DFT results

- Fe2Pd4CuPt (Cmmm), at 16 GPa: AM05 DOS within ~0.2 eV of E$_{F}$ 0.697 states/eV per atom, spin polarization near the Fermi level -36.12 %, maximum atom-resolved spin moment 3.116 μB
- YMg$_{5}$ (P6/mmm, #191): DFT (PBEsol) atomic volume 25 Å^3/atom
- Ra$_{2}$BaSr$_{3}$Se$_{6}$ (Cm, #8): r2SCAN meta-GGA (remark: doubtful) m$_{e}$* 0.42 m0
- In$_{2}$Ga$_{2}$As$_{2}$PSb (Cmm2, #35): r2SCAN+rVV10 (remark: doubtful: it includes the strain energy of another functional's geometry) formation energy referenced to the Cmm2 phases of In$_{2}$Ga$_{2}$P$_{3}$Sb and In$_{2}$Ga$_{2}$As$_{3}$Sb 2.525 meV per atom
- Al$_{3}$PSb$_{2}$ (Imm2, #44), +4.5% biaxial strain in the (001) plane, other dimensions held: r2SCAN meta-GGA ⟨d$_{NN}$⟩ 2.550 Å, min. Sb–1NN distance 2.716 Å, longest Sb–X distance (X = first-shell neighbor) 2.767 Å
- B$_{4}$P$_{2}$BiSb (P$\bar{4}$m2, #115): MS0 enthalpy of formation 0.2 eV atom⁻¹
- FeB (iron monoboride) (P$\bar{6}$m2, #187): SCAN DOS within ~0.2 eV of E$_{F}$ 0.394 states/eV per atom, Fermi-surface average of v$_{F}$ 4.019 10⁵ m/s
- BaIr$_{2}$BAs (I4mm, #107): r2SCAN-L calculated band-gap energy 0.0 eV
- HgZn$_{3}$Se$_{4}$ (P$\bar{4}$3m, #215), on the lattice of HgZn3S4: B3LYP+SOC calculated smallest direct gap 2.036 eV
- BaRhAsO$_{6}$ (P312, #149): HSE06 hybrid DFT wavenumber of the lowest-lying optical phonon at the Brillouin zone centre (negative if imaginary) 88.80 cm^-1
- orthorhombic LaScO3 (Pnma): r2SCAN+SOC calculated band-gap energy 4.5 eV [observed: band gap = 6.0 eV (onset of optical conductivity)]
- CaSb$_{2}$SnO$_{6}$ (R3, #146): HLE16 m$_{e}$* 1.14 m0
- GaAlB$_{2}$N$_{4}$ (Amm2, #38): DFT (PBEsol) static dielectric constant 10
- Ga2Se2Te (I41md), +1% uniaxial strain along [001], other dimensions held: r2SCAN meta-GGA wavenumber of the lowest-lying optical phonon at the Brillouin zone centre (negative if imaginary) 44.34 cm^-1, ε$_{∞}$ (isotropic average) 6.190, polarization-averaged long-wavelength refractive index 2.488, refractive index difference n$_{e}$ − n$_{o}$ -0.090
- CoGe (Pnma), -2% biaxial strain in the (010) plane: DFT-LDA calculated band-gap energy 0.0 eV [observed: unstrained CoGe (P213): band gap = 0 eV (metallic, no gap)]
- Sr$_{3}$CaS$_{2}$O$_{2}$ (Cmmm, #65): DSH calculated band-gap energy 4.6 eV